First-principles data

| compound | symmetry | system | experiment | functional | remark | result |
|---|---|---|---|---|---|---|
| rhombohedral perovskite KNbO3 | - | (11-20) plane strained biaxially by -3% | unstrained KNbO3 (P4mm): volume 12.98 Å³/atom (diffraction) | r2SCAN+D3(BJ) | - | volume 12.4 Å³ per atom |
| C12H10Cl2HgN2O4 | P-1 | at 1.5 GPa | - | rVV10 | doubtful | hole mass (harmonic mean over directions) 1.997 m_e |
| Cu3AsSeS3 | Aem2 | - | - | DFT (r2SCAN) | - | density 4.844 g/cm³; mean distance to the nearest neighbour 2.278 Å; lattice constant a 7.578 Å; lattice constant b 7.503 Å; lattice constant c 10.63 Å |
| NaCaLuH6 | P-6 | - | - | DFT (r2SCAN) | - | volume 10.8 Å³ per atom |
| LiBSe2 | I-42d | - | - | EV93 | - | mean electron effective mass 0.44 electron masses |
| Lu3O | P63/mcm | (10-10) plane strained biaxially by -0.8% | - | DFT-PBEsol | - | volume 20.5 Å³ per atom |
| AgH4WNS4 | I-4 | - | - | mBJ | - | calculated smallest direct gap 2.313 eV |
| Li2CoCrO4 | C2/m | - | - | DFT-PBEsol | - | net magnetic moment 0.00 μB per atom |
| Rh4Pt6Ni2CuAu3 | P1 | - | - | DFT-PBEsol | - | formation energy 0.05 eV per atom |
| BaSrAgBi | F-43m | - | - | DFT-PBEsol | - | volume 33.3 Å³ per atom |
| Mg3ZnGe8O20 | Pm | - | - | DFT (r2SCAN) | - | formation energy -2.03 eV per atom |
| Pb5Mg2Se2Te5 | R3m | +0.5% biaxial strain in the (0001) plane | - | SevenNet-0 (machine-learned potential) | - | volume 31.2 Å³ per atom |